[HSEsol] Cu2SiSe3 (Imm2): volume = 20.3 Å³ per atom
[LDA] Rb2CaCl2I2 (I4/mmm), -1% biaxial strain parallel to (001): volume = 34.4 Å³ per atom
[PBEsol] Mg4SSeTe2 (R3m): volume = 28.6 Å³ per atom
[SevenNet-l3i5 (machine-learned potential)] Sr2Y3ScO8 (Pmn21): volume = 14.4 Å³ per atom
[HISS+SOC] Ba2Cu3O5 (Cmmm): volume = 14.8 Å³ per atom
[TM] GaAlNAs (Cc): volume = 15.7 Å³ per atom
[PET-OMat-S (machine-learned potential)] Sr2CaZr3N6 (C2/m): volume = 14.3 Å³ per atom
[SOGGA11] Zr2As (I4/mmm), pressurized to 4 GPa: volume = 19.4 Å³ per atom
[PET-OMat-S+D3(BJ) (machine-learned potential)] CdI2-type HfS2, -0.75% uniaxial deformation along [11-20]: volume = 21.4 Å³ per atom
[r²SCAN] Mg2Cd3S3Se2 (R3m), +3% biaxial strain in the (0001) plane: volume = 26.6 Å³ per atom
[PBEsol] gamma-MoC, +2% biaxial strain parallel to (0001): volume = 10.5 Å³ per atom
[r2SCAN+D3(BJ)-ATM] La6IrO12 (R-3), +0.8% uniaxial deformation along [0001]: volume = 16.0 Å³ per atom
[PBEsol] KVCl6 (F-43m): volume = 27.4 Å³ per atom
[PBEsol] SiGe3N4O2 (P1): volume = 13.4 Å³ per atom
[PBEsol] Mg3Ru (P63/mmc): volume = 17.2 Å³ per atom
[r²SCAN] KAgN2S6 (R3m): volume = 22.3 Å³ per atom
[optB88-vdW] CrC (Fm-3m), -0.8% biaxial strain in the (110) plane: volume = 8.6 Å³ per atom
[GAM] Li2MgZnAs2 (P-4m2): volume = 19.9 Å³ per atom
[SevenNet-l3i5 (machine-learned potential)] AgAl (Amm2): volume = 18.2 Å³ per atom [experiment: AgAl (R-3m): volume = 17.18 Å³/atom (diffraction)]
[HSE06] SrMg2As2 (P-3m1): volume = 25.0 Å³ per atom
[PBEsol] WRuSiGe3 (Cm): volume = 14.4 Å³ per atom
[r²SCAN] η-Mn3N2 (I4/mmm), +1.5% biaxial strain in the (001) plane: volume = 10.9 Å³ per atom
[r2SCAN+rVV10] Pb2STe (R-3m): volume = 29.9 Å³ per atom
[PET-MAD-S 1.6 (machine-learned potential)] BeAl2Te3Se (P1): volume = 27.4 Å³ per atom